1. trigonal CrMoN$_{2}$ (P-3m1), +1% isotropic strain within the (10-10) plane: TPSS (remark: doubtful) density of states within about 0.2 eV of the Fermi level 0.686 states/eV per atom, mean Fermi velocity 4.342 10⁵ m/s
2. TaNbP2 (P-6m2), at 16 GPa: DFT (PBE) density of states within about 0.2 eV of the Fermi level 0.164 states/eV per atom, mean Fermi velocity 3.714 10⁵ m/s
3. trigonal Li$_{2}$CuN (P3m1), +4.5% uniaxial strain parallel to [11-20]: r2SCAN meta-GGA density of states within about 0.2 eV of the Fermi level 0.077 states/eV per atom
4. tetragonal SrCu$_{2}$Ge$_{2}$ (I4/mmm), in the LaCu$_{2}$Ge$_{2}$ lattice: DFT (PBEsol) density of states within about 0.2 eV of the Fermi level 0.308 states/eV per atom, Drude plasma energy (mean over directions) 5.912 eV, Drude plasma energy (in the basal plane) 5.378 eV, Drude plasma energy (along c) 6.857 eV, resistivity times mean free path, ρλ (mean over directions) 12.54 10⁻¹⁶ Ω m², resistivity times mean free path, ρλ (in the basal plane) 14.41 10⁻¹⁶ Ω m²
5. rock-salt InAs (Fm-3m): optB88-vdW density of states within about 0.2 eV of the Fermi level 0.623 states/eV per atom, mean Fermi velocity 7.913 10⁵ m/s, energy relative to the wurtzite structure 149.2 meV/atom
6. orthorhombic Pb$_{3}$Ge$_{5}$ (Pmm2), in the Sn$_{3}$Ge$_{5}$ lattice: DFT (PBEsol) density of states within about 0.2 eV of the Fermi level 0.165 states/eV per atom
7. orthorhombic GeVCSn (Pmm2), in the GeSiCSn lattice: r2SCAN meta-GGA density of states within about 0.2 eV of the Fermi level 0.597 states/eV per atom, mean Fermi velocity 4.068 10⁵ m/s
8. orthorhombic Ta$_{3}$Mo$_{5}$ (Pmmm): DFT-LDA density of states within about 0.2 eV of the Fermi level 0.553 states/eV per atom
9. hexagonal LaMn$_{2}$Ag$_{3}$ (P6/mmm), in the LaMn$_{2}$Ni$_{3}$ lattice: WC density of states within about 0.2 eV of the Fermi level 0.696 states/eV per atom, spin polarisation near the Fermi level -60.18 %, largest spin moment on one atom 2.842 μB
10. NbMoS$_{2}$Se$_{2}$, isolated sheet: MS2 density of states within about 0.2 eV of the Fermi level 0.497 states/eV per atom
11. trigonal Ti$_{2}$TaWN$_{4}$ (P3m1), +3% isotropic strain within the (0001) plane: SCAN density of states within about 0.2 eV of the Fermi level 0.423 states/eV per atom
12. rhombohedral Nb$_{2}$CN (R-3m), +0.75% isotropic strain within the (10-10) plane: DFT (PBEsol) density of states within about 0.2 eV of the Fermi level 0.316 states/eV per atom, mean Fermi velocity 7.199 10⁵ m/s, energy relative to the unstrained cell 2.077 meV/atom, mean in-plane stress, positive in tension 4.386 GPa
13. beta-cobalt monoaluminide, +1% isotropic strain within the (110) plane: DFT (PBE) density of states within about 0.2 eV of the Fermi level 0.457 states/eV per atom, mean Fermi velocity 3.007 10⁵ m/s, energy relative to the unstrained cell 2.779 meV/atom, mean in-plane stress, positive in tension 3.692 GPa
14. B27 titanium monosilicide, uniaxial strain ∥ [001]: +1.5%, transverse dimensions constant: AM05 density of states within about 0.2 eV of the Fermi level 0.314 states/eV per atom, energy relative to the unstrained cell 3.345 meV/atom, uniaxial stress, positive in tension 4.684 GPa
15. tetragonal W$_{2}$NiCuAl$_{4}$ (P4/mmm), +1.6% isotropic strain within the (001) plane: WC density of states within about 0.2 eV of the Fermi level 0.667 states/eV per atom
16. Pb2ZrNbO6 (P4/mmm), +1.5% uniaxial strain along [110]: LAK density of states within about 0.2 eV of the Fermi level 0.341 states/eV per atom
17. Ba2TiPbO6 (P4/mmm): DFT (PBE) (remark: doubtful) density of states within about 0.2 eV of the Fermi level 0.029 states/eV per atom
18. orthorhombic TiNbSi$_{2}$ (Cmmm): DFT (PBE) density of states within about 0.2 eV of the Fermi level 0.527 states/eV per atom
19. orthorhombic tungsten(VI) sulfide (Imma), -1% isotropic strain within the (010) plane: DFT (PBE) density of states within about 0.2 eV of the Fermi level 0.513 states/eV per atom
20. monoclinic NiCuAl$_{2}$ (P2/m), (001) plane strained biaxially by +1%, remaining dimensions unchanged: r2SCAN meta-GGA density of states within about 0.2 eV of the Fermi level 0.346 states/eV per atom, mean Fermi velocity 7.018 10⁵ m/s
21. rhombohedral SiSn (R-3m): vdW-DF-cx density of states within about 0.2 eV of the Fermi level 0.267 states/eV per atom, mean Fermi velocity 4.464 10⁵ m/s
22. tetragonal copper thiogallate (P4/mmm): DFT-LDA density of states within about 0.2 eV of the Fermi level 0.355 states/eV per atom, mean Fermi velocity 7.297 10⁵ m/s
23. cubic W$_{6}$PtAl (Pm-3), +1.5% isotropic strain within the (001) plane: DFT (PBE) density of states within about 0.2 eV of the Fermi level 0.448 states/eV per atom, energy relative to the unstrained cell 13.13 meV/atom, mean in-plane stress, positive in tension 8.741 GPa
24. hexagonal TaGe (P6$_{3}$/mmc): DFT (PBE) density of states within about 0.2 eV of the Fermi level 0.837 states/eV per atom, mean Fermi velocity 3.915 10⁵ m/s
25. wüstite (iron monoxide), -0.5% isotropic strain within the (001) plane: DFT (PBE) density of states within about 0.2 eV of the Fermi level 0.634 states/eV per atom, mean Fermi velocity 3.202 10⁵ m/s, spin polarisation near the Fermi level -94.29 %, largest spin moment on one atom 3.577 μB; vs experiment: FeO (Fm-3m): ordered moment 4.03 μB (for Fe, for the composition Fe₀.₉₉O, at 8 K, by neutron diffraction, on a powder)
26. trigonal PbGe$_{2}$C (P3m1), -3% isotropic strain within the (0001) plane: DFT-LDA density of states within about 0.2 eV of the Fermi level 0.431 states/eV per atom, mean Fermi velocity 5.857 10⁵ m/s
27. ZrSnTe$_{4}$, isolated sheet: revPBE density of states within about 0.2 eV of the Fermi level 0.339 states/eV per atom
28. L12 TaRh$_{3}$: rev-vdW-DF2 density of states within about 0.2 eV of the Fermi level 0.540 states/eV per atom, mean Fermi velocity 5.245 10⁵ m/s
29. tetragonal SrCaRu$_{2}$O$_{6}$ (I-42m): DFT (PBE) density of states within about 0.2 eV of the Fermi level 0.820 states/eV per atom
30. body-centered cubic molybdenum: DFT (PBE) density of states within about 0.2 eV of the Fermi level 0.636 states/eV per atom, mean Fermi velocity 7.659 10⁵ m/s, shear modulus (Hill average) 117.5 GPa, Young's modulus (Hill average) 305.8 GPa, elastic constant C11 454.1 GPa, elastic constant C12 158.5 GPa; vs experiment: shear modulus 123 GPa (bcc), Young's modulus 324 GPa (wire), C11 463.7 GPa (single crystal, 273 K), C12 176 GPa (bcc, single crystal, 298 K)
31. orthorhombic TaMoW$_{2}$ (Pmmm), in the TaNbW$_{2}$ lattice: LDA (VWN) density of states within about 0.2 eV of the Fermi level 0.424 states/eV per atom, mean Fermi velocity 7.330 10⁵ m/s
32. tetragonal KGdIr$_{2}$S$_{6}$ (P4/mmm), under 2 GPa pressure: r2SCAN meta-GGA (remark: doubtful: the run may have ended in a false, metastable or unconverged electronic or spin state) density of states within about 0.2 eV of the Fermi level 1.189 states/eV per atom, spin polarisation near the Fermi level -3.01 %